[r2SCAN+rVV10] Mo2S3Se (space group P3m1), at 1.5 GPa: calculated E_g = 0.78 eV [observed: Mo2S3Se (alloy, P63/mmc): optical gap 1.79 eV (1 layer, photoluminescence)]
[HSE] PbLa2TiO6 (space group R-3): calculated E_g = 3.12 eV
[GGA-PBEsol] InNbS4 (space group I-4): calculated E_g = 0.91 eV
[rSCAN] trimagnesium diphosphide (Mg3P2) (space group Pn-3m): calculated E_g = 1.39 eV [observed: Mg3P2 (Ia-3): band gap 1.6 eV (approximate value)]